Simulation summary

GGA-PBEsol run on MoSi2-type PdZr2 (space group No. 139) (remark: doubtful: the cell isn't fully relaxed) finished: volume = 19 A^3/atom; vs measured: volume 19.87 Å³/atom (diffraction)
GGA-PBEsol run on ordered Sn0.125Ge0.125Si0.75 (space group No. 82), +2.4% biaxial strain in the (100) plane finished: volume = 22 A^3/atom
SCAN run on Ta2LaNaO6 (space group No. 225) finished: volume = 13 A^3/atom
rev-vdW-DF2 run on ordered Cs0.75Rb0.25Br (space group No. 229) finished: volume = 39 A^3/atom
rSCAN run on ZrSnO3 (space group No. 99), +1% uniaxial strain along [110] finished: volume = 14 A^3/atom
GGA-PBEsol run on Zr2ScLiO6 (space group No. 146) finished: volume = 12 A^3/atom
GGA-PBEsol run on Ga6Ni5Mn (space group No. 71), +1% biaxial strain in the (001) plane (remark: not the ground state) finished: volume = 12 A^3/atom
BEEF-vdW run on TiPt3TeSe7 (space group No. 8), +1.6% biaxial strain in the (001) plane (remark: doubtful: it relaxed to a cell whose proportions differ from the given one's by over 8%) finished: volume = 26 A^3/atom
PBEsol+U run on ordered Cd0.5Hg0.5Se (space group No. 115) finished: volume = 28 A^3/atom
r²SCAN run on fct PtCo finished: volume = 13 A^3/atom; vs measured: volume 13.34 Å³/atom (diffraction)
GGA-PBEsol run on CaPb2Nb3O9 (space group P-3m1) finished: volume = 13 A^3/atom
GGA-PBEsol run on V2Mn (space group I4/mmm) finished: volume = 12 A^3/atom
GGA-PBEsol run on Sc3Ru2Ga (space group P4/mmm), +2% biaxial strain in the (001) plane finished: volume = 17 A^3/atom
r²SCAN run on ordered Hf0.5Ti2.5C2 (space group No. 156), at 16 GPa finished: volume = 12 A^3/atom
r²SCAN run on Zn3Mg4O7 (space group No. 160), -3% biaxial strain in the (11-20) plane finished: volume = 9 A^3/atom
SevenNet-0 (machine-learned potential) run on CsPO2 (space group No. 152) finished: volume = 29 A^3/atom
r²SCAN run on Al5Zn2Ti (space group No. 12) finished: volume = 16 A^3/atom
vdW-DF3-opt2 run on ordered Zr0.5Ti0.5Se2 (space group No. 10) finished: volume = 23 A^3/atom; vs measured: volume 23.13 Å³/atom (diffraction)
GGA-PBEsol run on RhCu7 (space group P2/m) finished: volume = 12 A^3/atom
SevenNet-0 (machine-learned potential) run on NpS (space group No. 225) finished: volume = 21 A^3/atom
MACE-MPA-0+D3(BJ) (machine-learned potential) run on Cs2HfBr5I (space group I4mm), -1% biaxial strain in the (110) plane finished: volume = 37 A^3/atom
GGA-PBEsol run on La2HfRh4Si3 (space group P-4m2) finished: volume = 18 A^3/atom
r²SCAN run on Ta2Pb3NaO9 (space group No. 164) finished: volume = 14 A^3/atom
HSE run on TaSn2ScO6 (space group No. 225) finished: volume = 13 A^3/atom